DFT results

Crystal & Symmetry & Functional & Average volume per atom [Å³/atom] & experiment \\
\hline
Cs2PtBr6 (cesium platinum bromide) & Fm-3m, No. 225 & DFT-PBE & 37.6 & - \\
TlAlF4 (thallium aluminum fluoride) & C2/c, No. 15 & DFT-PBEsol & 13.6 & TlAlF4 (P4/mmm): volume 13.87 Å³/atom (diffraction) \\
KSb2F11 & P-1, No. 2 & DFT-r2SCAN & 14.6 & - \\
Li2Mg5Ni3O10 & P1 & DFT-r2SCAN & 8.9 & - \\
V3MnOs2Be2 intermetallic & C2, No. 5 & DFT-r2SCAN & 12.0 & - \\
NbIrSi (niobium iridium silicide) & F-43m, No. 216 & DFT-PBE & 17.5 & NbIrSi (Pnma): volume 14.76 Å³/atom (diffraction) \\
NaZrAsS & R3m, No. 160 & DFT-HSE06 & 21.8 & - \\
NiMn2Cl6 & Pnnm & r2SCAN+U+rVV10 & 21.0 & - \\
ordered CuBr0.2Cl0.8 & I-4, No. 82 & DFT-PBE & 20.6 & - \\
BiB2O3F3 & P1 & DFT-HSE06 & 13.0 & - \\
CsAlS2 & C2/c & DFT-PBE & 32.6 & - \\
NbFeSb (niobium iron antimonide) & P63mc, No. 186 & DFT-r2SCAN & 17.3 & - \\
Mg3Cd2O4(OH)2 & P-3m1, No. 164 & r2SCAN+rVV10 & 10.0 & - \\
K2MnS2 (potassium manganese sulfide) & Ibam, No. 72 & DFT-HSE06 & 27.3 & volume 27.06 Å³/atom (diffraction) \\
ordered Cs0.8Rb0.2Br & R-3m, No. 166 & HSEsol & 37.5 & - \\
LiMgAlF6 & P2 & DFT-r2SCAN & 9.7 & - \\